Calculated properties

optB88-vdW run on Mg2CdO3 (Immm), (001) in-plane biaxial strain of +3% finished: mean electron effective mass = 0.24 electron masses
PBE run on B4 zinc oxide, uniaxial strain ε = -2% along [0001] finished: lattice constant a = 3.308 Å, lattice constant c = 5.200 Å, density = 5.485 g/cm³, mean distance to the nearest neighbour = 2.000 Å, shortest distance from Zn to its first shell of neighbours = 2.000 Å, longest distance from Zn to its first shell of neighbours = 2.006 Å [experiment: unstrained ZnO (hexagonal (6mm), P63mc): density = 5.68 g/cm³ (single crystal); unstrained ZnO (wurtzite, P63mc): a = 3.25, c = 5.21 Å (300 K)]
PBE+D4 run on Al3PAs2 (C2221) (remark: doubtful: it includes the strain energy of another functional's geometry) finished: formation energy = -0.49 eV per atom
HSE06@PBE run on W4S3Se5 (P3m1), +2% equibiaxial strain in (0001), other strain components zero finished: calculated band gap = 0.78 eV
LDA run on CdGeTe2 (I4/mcm) finished: density of states at the Fermi level = 0.415 states/eV per atom
PBE run on Cu4SiCO6 (C2) finished: mean distance from the Cu site to its 4 nearest neighbours = 2.304 Å
revPBE run on PbAsSe, sheet (remark: doubtful: it includes the strain energy of another functional's geometry) finished: formation energy = -0.03 eV per atom
HSE03 run on CdCu3O4 (P3m1) finished: net magnetic moment = 0.38 μB per atom
HSE06@PBE run on bixbyite lanthanum oxide, (111) in-plane biaxial strain of +2.4% finished: calculated band gap = 5.12 eV [experiment: La2O3 (C-form, Ia-3): optical gap = 5.6 eV (film, onset of strong absorption, UV absorption edge)]
PET-OMat-S (machine-learned potential) run on ZrMoN2 (P-6m2) finished: volume = 10.9 Å³ per atom
vdW-DF-cx run on perovskite potassium nickel trifluoride, (001) in-plane biaxial strain of -1.5% finished: largest spin moment on one atom = 1.533 μB [experiment: unstrained KNiF3 (perovskite, Pm-3m): ordered moment = 1.9 μB (for Ni, neutron diffraction)]
MACE-MPA-0 (machine-learned potential) run on Cd3HgZnTe5 (Cm) finished: lowest optical phonon at the zone centre (negative if imaginary) = 24.92 cm⁻¹
PBEsol+D3(BJ)-ATM run on zirconium titanate (I-4m2), (001) in-plane biaxial strain of +1% (remark: without LO-TO splitting) finished: highest zone-center phonon frequency = 645 cm⁻¹ [experiment: unstrained ZrTiO4 (zirconium titanate, Zr/Ti disordered, Pbcn): highest zone-centre phonon = 790 cm⁻¹ (powder, Raman spectroscopy)]
HSE06 run on YSc2InN4 (R-3m) finished: calculated band gap = 1.72 eV
LAK run on HfSiC2 (P3m1) finished: calculated smallest direct gap = 1.769 eV
LDA run on Au4Cu5Sn3 (P3m1) finished: formation energy = 0.05 eV per atom
r²SCAN run on cubic zirconium nitride finished: bulk modulus = 264 GPa [experiment: bulk modulus = 249 GPa (cubic rocksalt)]
PBE run on VMoC (P3m1), -1% biaxial strain in the (11-20) plane finished: density of states within about 0.2 eV of the Fermi level = 0.479 states/eV per atom, mean Fermi velocity = 4.629 10⁵ m/s, energy relative to the unstrained cell = 4.166 meV/atom, mean in-plane stress, positive in tension = -5.651 GPa
HSE06@PBE run on InGa2AlO6 (Cm), (010) in-plane biaxial strain of +0.75% finished: calculated smallest direct gap = 3.561 eV
HSE06 run on hafnium germanate (Cmmm) finished: calculated band gap = 3.38 eV
PET-OMat-S (machine-learned potential) run on Ag2SeP (R-3m) finished: elastic constant C44 = 33.09 GPa, Poisson's ratio (Hill average) = 0.409, longitudinal speed of sound in a polycrystal = 4.022 km/s, transverse speed of sound in a polycrystal = 1.580 km/s, elastic Debye temperature = 198.7 K
PBEsol run on Al2PAs (R3m) finished: volume = 22.1 Å³ per atom
PET-OMAD-S (machine-learned potential) run on GaIn3O6 (Cm), (001) in-plane biaxial strain of +1.6% finished: volume = 12.6 Å³ per atom
PET-OMat-S (machine-learned potential) run on Fe3Co3PtNi5 (Pm) finished: bulk modulus = 176 GPa
r²SCAN run on HfSi5Ge6 (Cm) finished: formation energy = 0.13 eV per atom
r²SCAN run on Hg4S3Se (P3m1) (remark: without LO-TO splitting) finished: highest zone-center phonon frequency = 274 cm⁻¹
LDA run on FeNi2Ge (P4/mmm) (remark: not the ground state) finished: density of states within about 0.2 eV of the Fermi level = 0.839 states/eV per atom, mean Fermi velocity = 1.873 10⁵ m/s, spin polarisation near the Fermi level = -70.11 %, largest spin moment on one atom = 2.027 μB
GFN1-xTB (tight binding) run on wurtzite copper(I) iodide, uniaxial strain ε = +1% along [0001] finished: energy relative to the unstrained cell = 0.629 meV/atom, uniaxial stress, positive in tension = 0.680 GPa
rigid-ion Morse (force field) run on GeSi2O6 (C222), (001) in-plane biaxial strain of +0.8% finished: energy relative to the unstrained cell = 0.774 meV/atom, mean in-plane stress, positive in tension = 1.036 GPa
PBE+D3(BJ) run on WMoS4 (Cm), (100) in-plane biaxial strain of -1.2% (remark: doubtful) finished: mean electron effective mass = 0.53 electron masses
r²SCAN run on Li2Mn2B2O7 (P21/m) finished: largest spin moment on one atom = 3.760 μB
r²SCAN run on Ti5CN4 (C2/m) finished: lattice constant a = 9.989 Å, lattice constant b = 3.009 Å, lattice constant c = 7.378 Å, density = 5.290 g/cm³, mean distance to the nearest neighbour = 2.109 Å, β of the conventional cell = 119.5 °